First-principles data

When hexagonal BN (-4.5% equibiaxial strain in (0001), other strain components zero) is calculated with r2SCAN+rVV10 (remark: doubtful), the directionally averaged hole effective mass (harmonic mean) is 0.978 m_0.
Measurements on SnZnO3 (R-3) find an optical gap of 3.7 eV (at an unstated temperature, by optical absorption). When ilmenite-type SnZnO3 is calculated with r2SCAN0, the calculated energy gap is 4.52 eV.
We ran r2SCAN meta-GGA on a freestanding sheet of NbSe2Cl2 (uniaxially strained in-plane by +1%, normal to a shortest lattice vector) and found that its CBM depth below vacuum is 4.14 eV.
We ran HSE06 hybrid DFT on Au2Zr2C (R-3m) and found that its B_0 is 139 GPa.